Calculated properties

* AgAl (space group Fd3̄m, No. 227): LDA volume 15.7 Å³/atom; vs measured: AgAl (R-3m): volume = 17.18 Å³/atom (diffraction)
* Ba₂ScAsO₆ (space group Fm3̄m, No. 225), S substituting for O, substituted fraction x = 1/24: PBEsol substitution energy 4.32 eV
* CaP (space group P6̄2m, No. 189), Sn substituting for P (site 1 of 2), substituted fraction x = 1/18: SevenNet-l3i5+D3(BJ) (machine-learned potential) substitution energy 1.59 eV
* Mn₂Fe₂Co(0001) surface (space group R3̄m, No. 166), d_slab = 9.9 Å: PBEsol density of states within about 0.2 eV of the Fermi level 1.350 states/eV per atom
* Sr₂OI₂ (space group Ibam, No. 72), S substituting for I, substituted fraction x = 1/12: r²SCAN calculated widest gap near the Fermi level 2.607 eV, calculated gap between filled and empty levels 1.189 eV
* MnFeB₂(010) surface (space group Amm2, No. 38), d_slab = 7.2 Å: r²SCAN+rVV10 work function 4.39 eV
* NaCu₃ZrSe₂S₂ (space group Cmm2, No. 35): WC mean electron effective mass 0.28 m_e
* Hf₈Au₂SiGeC₄ (space group Imm2, No. 44): EV93 density of states within about 0.4 eV of the Fermi level 0.441 states/eV per atom
* CaLa2Cu2O6 (space group I4/mmm), (101) surface, 7.4 Å film: r²SCAN+D3(BJ) density of states within about 0.2 eV of the Fermi level 0.438 states/eV per atom
* TaPd₇ (space group C2/m, No. 12), neutral vacancy on the Pd sublattice (next to 8 Pd and 4 Ta), periodic cell with 32 atoms: r²SCAN density of states within about 0.4 eV of the Fermi level 0.510 states/eV per atom
* La2Ir4ZnGe3 (space group P-4m2), neutral Ge-on-Ir antisite (site 1 of 3), 30-atom cell: r²SCAN density of states within about 0.4 eV of the Fermi level 0.534 states/eV per atom
* TaB₂ (space group P3̄m1, No. 164), Ba substituting for Ta, substituted fraction x = 1/18: HSE06 (remark: doubtful: it includes the strain energy of another functional's geometry) substitution energy 7.59 eV